r²SCAN run on Ge3Sn(1 1 0) slab (#12), 11.9 Å thick hydrogen-passivated film finished: ionization energy = 4.54 eV
HSE06 run on GaSb(1 1 0) slab, film 10.8 angstroms in thickness finished: ionization energy = 4.87 eV; vs measured: ionisation energy = 4.91 eV ((110) face)
HSE06 run on Ga2S3(1 1 0) slab (#44), film 13.7 angstroms in thickness finished: ionization energy = 7.11 eV
PBEsol run on InAs, (110) film, about 11 Å thick, with P for the outermost As finished: ionization energy = 5.02 eV
r²SCANh run on TlVO3(0 1 0) slab (#57), film 21.9 angstroms in thickness finished: ionization energy = 7.71 eV
HSE06 run on BN, 2D form finished: ionization energy = 6.67 eV
AM05 run on chalcopyrite AgGaS2 (I-42d), (110) surface, 7.9 Å film finished: ionization energy = 5.77 eV
HSE03 run on ZnSnPAs(0 1 0) slab (#9), film 12.3 angstroms in thickness finished: ionization energy = 5.30 eV
PBE run on Ga4PAs2Sb(0 1 0) slab (#8), film 8.2 angstroms in thickness finished: ionization energy = 4.92 eV
rev-vdW-DF2 run on SnGeSe2 (#26), 2D form, 1-layer slab (remark: doubtful) finished: ionization energy = 4.89 eV
optB88-vdW run on ZrGeO4 (I41/a), (001) surface, 5.3 Å film finished: ionization energy = 7.50 eV
PBE run on BaSeO3(0 1 0) slab (#11), film 8.5 angstroms in thickness finished: ionization energy = 5.96 eV